Benchmark for NdNi4B (Imma)

### Volume
| source | value | notes |
|---|---|---|
| r²SCAN | 12.59 Å³/atom | calculated |
| lab | 12.88 Å³/atom | diffraction |